At the PET-OMat-S (machine-learned potential) level, tetragonal MnFe2ZnN (manganese iron zinc nitride) (P4/mmm, No. 123) (+1% (110) biaxial strain) shows an energy relative to the unstrained cell of 1.239 meV/atom and a mean in-plane stress, positive in tension of 1.807 GPa.

At the SG4 level, tetragonal intermetallic Hf2ZrRh (P4/mmm, No. 123) shows a bulk modulus of 134 GPa.

At the DFT-r2SCAN level, rhombohedral KClF6 (R-3, No. 148) (under uniaxial strain of +2.25% in the [11-20] direction) shows a volume of 14 Å³/atom.

At the DD-RSH-CAM level, orthorhombic Ca2TiO4 (calcium titanium oxide) (Pbam, No. 55) shows a computed smallest direct gap of 5.900 eV.

At the DFT-HSE06 level, tetragonal intermetallic CaZr2Co2 (I4/mmm, No. 139) (remark: without LO-TO splitting) shows a top optical phonon of 253 cm-1.

At the DD-r²SCANH level, MgZn3Te4 (P-4m2) shows a computed band gap of 2.8 eV. In experiments on MgZn3Te4 (alloy, F-43m), the band gap is 2.4 eV (UV-vis-NIR transmittance).

At the DFT-HSE06 level, tetragonal platinum(II) sulfate (I-4, No. 82) shows a computed smallest direct gap of 3.755 eV.

According to TASK, trirutile magnesium tantalate (+3% (001) biaxial strain) has a computed band gap of 3.9 eV. As measured, MgTa2O6 (P42/mnm) has an optical gap of 4.28 eV (at an unstated temperature, from the absorption edge in transmission, on a single crystal).

At the r²SCAN+SOC level, monoclinic Zr5Te (zirconium telluride) (C2/m, No. 12) shows a computed band gap of 0.0 eV.

According to r²SCAN+D3(BJ), monoclinic ordered MoS0.5SeTe0.5 (Pm, No. 6) (-1% (001) biaxial strain) has an energy relative to the unstrained cell of 2.851 meV/atom and a mean in-plane stress, positive in tension of -2.196 GPa.

At the DFT-HSE06 level, trigonal ordered Ga0.25Al0.75N (P3m1, No. 156) (+2.4% uniaxial deformation along [0001], cell otherwise fixed) shows a computed band gap of 4.4 eV. In the lab, Ga0.25Al0.75N (alloy, wurtzite, P63mc) shows a band gap of 5.25 eV (film, 300 K, deep-UV photoluminescence).

At the EV93 level, TaZrMo4 (F-43m) (on the lattice of HfZrMo4) shows a density of states within about 0.2 eV of the Fermi level of 0.626 states/eV per atom.

According to r²SCAN+SOC, monoclinic Ba5N2S2 (C2/m, No. 12) has a mean electron mass of 0.39 m_e.

According to PBEsol+DMFT, tetragonal ScZn2NiB (scandium zinc nickel boride) (P4/mmm, No. 123) has a largest lasting moment of a d shell in the paramagnet of 0.016 μB, a largest instantaneous moment of a d shell of 0.978 μB and a mass enhancement of the quasiparticles of 1.067.

At the DFT-r2SCAN level, tetragonal ordered Mg0.75Zn0.25S (P4/mmm, No. 123) shows a density of 3.217 g/cm³, a mean distance to the nearest neighbour of 2.558 Å, a lattice constant a of 3.651 Å, a lattice constant c of 10.32 Å and a mean distance from the S site to its 6 nearest neighbours of 2.581 Å.

At the DFT-r2SCAN level, tetragonal ordered Mg0.25Hg0.25Zn0.5Te (I-4, No. 82) shows a hole mass (harmonic mean over directions) of 0.234 m_e.

At the HSE06+D3(BJ) level, trigonal ZrPt2S2Se4 (P3m1, No. 156) shows a bulk modulus of 58 GPa.

At the DFT-PBEsol level, GaY2ScN4 (Cm) (remark: doubtful) shows a mean electronic relative permittivity of 9.596 and a long-wavelength refractive index (mean over directions) of 3.098.

According to DFT-HSE06, MgTaZn2 (Fm-3m) has a density of states within about 0.2 eV of the Fermi level of 0.727 states/eV per atom, a mean Fermi velocity of 3.900 10⁵ m/s, a shear modulus (Hill average) of 25.40 GPa, a Young's modulus (Hill average) of 70.41 GPa, an elastic constant C11 of 108.9 GPa and an elastic constant C12 of 99.77 GPa.

At the DFT-r2SCAN level, monoclinic GeSiN2O (Cm, No. 8) (+1.5% (001) biaxial strain) shows a longest distance from N to its first shell of neighbours of 1.848 Å and a strain normal to the (001) plane of -0.937 %.

According to DFT (LDA), tetragonal manganese distannide (I4/mcm, No. 140) has a net moment of 0.8 μB/atom.

According to evGW0@r²SCAN, CdHgC4N4Se3S (P1) has a computed smallest direct gap of 4.646 eV.

At the DFT-r2SCAN level, NiAu (P4/nmm) (at 4 GPa) shows a lowest optical phonon at the zone centre (negative if imaginary) of 76.81 cm⁻¹.

According to vdW-DF2, trigonal BaMg5P4 (barium magnesium phosphide) (P-3m1, No. 164) has a volume of 23 Å³/atom.

At the HSE03 level, hexagonal ordered Zr2Se0.5S0.5 (P-6m2, No. 187) (remark: doubtful: the average over energy may be far from the value at the Fermi level itself, and can even change the other way) shows a density of states within about 0.2 eV of the Fermi level of 0.436 states/eV per atom.

According to MEAM (force field), B19 VPt (under uniaxial strain of +1.5% in the [001] direction) has an energy relative to the unstrained cell of 3.272 meV/atom and a uniaxial stress, positive in tension of 4.685 GPa.

At the DFT (LDA) level, orthorhombic intermetallic La2CdCu (Amm2, No. 38) shows a density of states within about 0.2 eV of the Fermi level of 1.054 states/eV per atom and a mean Fermi velocity of 2.636 10⁵ m/s.

At the MS1 level, MgBeZn2S4 (P3m1) shows a hole mass (harmonic mean over directions) of 0.621 m_e.

At the LDA+SOC level, cubic intermetallic Rh7Co (Fm-3m, No. 225) (remark: not the ground state) shows a density of states within about 0.2 eV of the Fermi level of 1.491 states/eV per atom, a largest spin moment on one atom of 1.651 μB and a largest orbital moment on one atom, in size of 0.091 μB.

According to DFT-HSE06, tetragonal LaHgPO (P4/nmm, No. 129) has a volume of 20 Å³/atom.

At the DFT-HSE06 level, tetragonal Sr2Co2GaGe (strontium cobalt gallium germanide) (P4mm, No. 99) (using the Sr2Ir2GaGe cell parameters) (remark: doubtful: the cells may be in different spin or electronic states, so their differences needn't come from the stated change) shows a density of states within about 0.2 eV of the Fermi level of 0.500 states/eV per atom.

According to DFT (LDA), L11 PdAg has a density of states within about 0.4 eV of the Fermi level of 0.538 states/eV per atom.